DFT results

AgMg₂GaS₄ (silver magnesium gallium sulfide) (Pmn2₁, orthorhombic), point defect Au_Ag, 1 out of 4 by TPSS (remark: doubtful: it includes the strain energy of another functional's geometry) => ΔE_sub 0.73 eV
ordered In₀.₂Ga₀.₈Sb (112̄0) surface (R3m, rhombohedral), 4.4 Å slab by PBEsol => CBM depth below vacuum 3.89 eV
ordered In₀.₄Al₀.₆As₀.₈Sb₀.₂ (Cm, monoclinic), neutral point defect V_Al (site 1 of 3), simulation box of 30 atoms by PBE+D4 (remark: doubtful: the moment doesn't fit the electron count, so bands are partly filled on this k-mesh) => calculated energy separation between the highest filled and lowest empty states 0.000 eV
SnSiGeO₆ (P1, triclinic) by rigid-ion Morse (force field) => volume 16.2 Å^3/atom
ordered AlP₀.₇₅As₀.₂₅ (010) surface (Cm, monoclinic), 3.9 Å slab by rSCAN => calculated direct gap Eg,dir 2.564 eV
ordered Ta₀.₅Nb₀.₅N (Pmm2, orthorhombic), point defect Se_N (site 2 of 4), 1 out of 12 by PBE (remark: doubtful: it includes the strain energy of another functional's geometry) => ΔE_sub 5.15 eV
SnGe (F-43m), (110) surface, 4.3 Å film, hydrogen-capped by r²SCAN => ionisation energy 5.04 eV
FeB-type HfSi (010) surface, 5.7 Å slab by PBE => mean density of states in a window of roughly ±0.2 eV centred on EF 0.386 states/eV per atom
perovskite MnYO₃ (100) surface, 5.6 Å slab by PBEsol => calculated bandgap energy 0.98 eV [experiment: bulk MnYO3 (P63cm): optical gap = 1.35 eV (powder, absorption edge)]
ordered HfS₁.₅Se₀.₅ (Cm, monoclinic) by rVV10 => lowest zone-center optical phonon frequency (negative if imaginary) 51.68 cm-1
SnGePI (Pmn21), sheet, 1 layer by LDA (remark: doubtful: it includes the strain energy of another functional's geometry) => formation energy per atom -0.28 eV atom⁻¹
intermetallic CaMg₂Bi₂ (P3̄m1, trigonal), neutral point defect Bi_Mg, 30-atom supercell, referenced to the pure elements by SevenNet-l3i5 (machine-learned potential) => E_form 1.52 eV
SnZn₂O₃ (tin zinc oxide) (Cm, monoclinic) by SevenNet-l3i5 (machine-learned potential) => formation energy per atom -1.23 eV atom⁻¹
CsKNiF₆ (cesium potassium nickel fluoride) (F4̄3m, cubic), neutral point defect V_K, simulation box of 36 atoms by PBEsol => average outward displacement of the defect's nearest neighbors 0.151 Å, maximum host-atom displacement 0.165 Å
wurtzite GaSb (P63mc), (10-10) surface, 7.6 Å film by PBE => ionisation energy 4.56 eV [experiment: GaSb (F-43m): ionisation energy = 4.76 eV]
ordered PtS₀.₅Se₀.₅Te (P3m1, trigonal) by PBEsol => unit-cell parameter a 3.872 Å, lattice constant c 9.697 Å, density 9.973 g cm⁻³, average nearest-neighbour interatomic distance 2.566 Å, shortest interatomic distance d_min 2.502 Å